First-principles data

ZrMoS4 (P2/m, monoclinic), under 4 GPa pressure; rev-vdW-DF2; cell parameter a: 5.541 Å; b-axis lattice constant: 3.348 Å; lattice parameter c: 5.820 Å; crystallographic density Dx: 4.851 g/cc; average nearest-neighbor distance: 2.449 Å; shortest Mo–X distance (X in the first shell): 2.435 Å
příbramite (CuSbSe2) (Pnma), -2% biaxial strain in the (010) plane; PET-OMAD-S (machine-learned potential); E_strained − E_unstrained: 4.058 meV/atom; average in-plane stress (σxx + σyy)/2 (tensile > 0): -1.349 GPa
Zr2Fe (I4/mcm, tetragonal); r2SCAN; cell parameter a: 6.224 Å; lattice parameter c: 5.750 Å; crystallographic density Dx: 7.107 g/cc; average nearest-neighbor distance: 2.697 Å; shortest Fe–X distance (X in the first shell): 2.697 Å; maximum distance from Fe to its first-shell neighbors: 2.875 Å [measured: a = 6.369, c = 5.591 Å (powder X-ray diffraction)]
ordered Ga0.5Al1.5BP3 (P31m, trigonal); PET-OMat-S (machine-learned potential); C44: 51.65 GPa; VRH Poisson's ratio: 0.235; HV (empirical estimate): 9.362 GPa; aggregate compressional wave velocity VP: 7.957 km/s; polycrystalline transverse sound velocity: 4.682 km/s; ΘD (elastic): 594.8 K
6H-zinc sulfide, [0001] axis strained uniaxially by -4.5%; PBE; calculated energy gap: 1.97 eV [measured: unstrained ZnS (6H, P63mc): band gap 3.84 eV]
niobium diselenide, sheet, biaxially strained in plane by +2.4%; RPBE; lowest optical phonon frequency at Γ (imaginary shown as negative): 113.8 cm⁻¹
HfZn2Ge (P4/mmm, tetragonal); LDA; electronic density of states near the Fermi level (within about 0.2 eV): 0.344 states/eV per atom; avg. Fermi velocity vF: 7.557 10⁵ m/s
CuCoPtNi (Pmmm, orthorhombic), -1.5% (100) biaxial strain; PBE (remark: doubtful: it includes the strain energy of another functional's geometry); E_strained − E_unstrained: 21.69 meV/atom
Ni2In3 (P-3m1), +2% biaxial strain in the (0001) plane; LDA; calculated energy gap: 0.00 eV
Cu3Au-type Pt3In; PW91; calculated energy gap: 0.00 eV [measured: band gap 0 eV (Cu3Au type, a metal, no gap)]
Hf3CN2 (P21/m), +2% biaxial strain in the (001) plane; BLYP; electronic density of states near the Fermi level (within about 0.4 eV): 0.261 states/eV per atom
Ca3TiO5 (I4/mcm, tetragonal); MACE-MPA-0 (machine-learned potential); bulk modulus K: 88 GPa